DFT results

compound, space group, case, theory, remark, result, experimental value
orthorhombic Al2SSe2, Imm2, cell parameters taken from Ga2SSe2, PBEsol+D3, -, calculated smallest valence-to-conduction band gap at the same k-point 1.903 eV, -
tetragonal Rb2SeO2F4, I4/m, cell parameters taken from Rb2TeO2F4, CAM-B3LYP, -, calculated smallest valence-to-conduction band gap at the same k-point 8.409 eV, -
tetragonal sodium copper tantalum sulfide (Na2CuTaS4), I-42m, -, PBEsol+U, -, calculated smallest valence-to-conduction band gap at the same k-point 2.161 eV, -
NaNO2, Imm2, at 2.5 GPa, PBEsol+D3, -, calculated smallest valence-to-conduction band gap at the same k-point 2.366 eV, "NaNO2 (Imm2) at ambient pressure: optical gap = 3.14 eV (single crystal, 298 K, approximate, optical absorption edge)"
Li3BiSe3S, Cm, -, DFT-PBEsol, -, calculated smallest valence-to-conduction band gap at the same k-point 0.730 eV, -
CaAg2GeS4, I222, -, DFT-PBEsol, doubtful: the gap is so narrow that the bands may be crossed or inverted, calculated smallest valence-to-conduction band gap at the same k-point 0.255 eV, -
rhombohedral TiSi3C4, R3m, -, hybrid DFT (HSE06), -, calculated smallest valence-to-conduction band gap at the same k-point 2.357 eV, -
rhombohedral zinc oxide (ZnO), R3m, "[0001] axis strained by +4.5%, remaining dimensions unchanged", DFT-PBEsol, -, calculated smallest valence-to-conduction band gap at the same k-point 0.556 eV, unstrained ZnO (P63mc): band gap = 3.4 eV (298 K)
CaB2HfO6, R-3c, -2.4% biaxial strain in the (0001) plane, hybrid DFT (HSE06), -, calculated smallest valence-to-conduction band gap at the same k-point 6.942 eV, -
rhombohedral scandium indium sulfide (ScInS2), R3m, -2.4% biaxial strain parallel to (0001), WC, doubtful: the gap is so narrow that the bands may be crossed or inverted, calculated smallest valence-to-conduction band gap at the same k-point 1.394 eV, -
hexagonal diamond Si, -, -1.5% biaxial strain parallel to (10-10), B3LYP, -, calculated smallest valence-to-conduction band gap at the same k-point 2.137 eV, unstrained Si (Fd-3m): smallest direct gap = 3.48 eV
GaAlAs2, P2/m, -, hybrid DFT (HSE06), -, calculated smallest valence-to-conduction band gap at the same k-point 0.790 eV, -
rhombohedral CsYSSe, R3m, -, DD-RSH-CAM, -, calculated smallest valence-to-conduction band gap at the same k-point 3.916 eV, -
monoclinic magnesium lead tin telluride (MgPb3Sn2Te6), C2/m, at a pressure of 4 GPa, r2SCAN+rVV10, -, calculated smallest valence-to-conduction band gap at the same k-point 0.619 eV, -
monoclinic rubidium lithium cadmium oxide (RbLiCd3O4), Cm, uniaxially strained by +1% along [010], hybrid DFT (HSE06), -, calculated smallest valence-to-conduction band gap at the same k-point 2.081 eV; E_strained − E_unstrained 0.363 meV/atom; longitudinal stress in uniaxial tension (+) or compression (−) 0.731 GPa, -
rhombohedral ordered Ga0.4Al0.6N, R3m, -2.4% biaxial strain parallel to (0001), GW (G0W0 from r2SCAN), -, calculated smallest valence-to-conduction band gap at the same k-point 4.663 eV, "Ga0.4Al0.6N (alloy, P63mc): band gap = 5.0 eV (film, 10 K, band-edge photoluminescence peak)"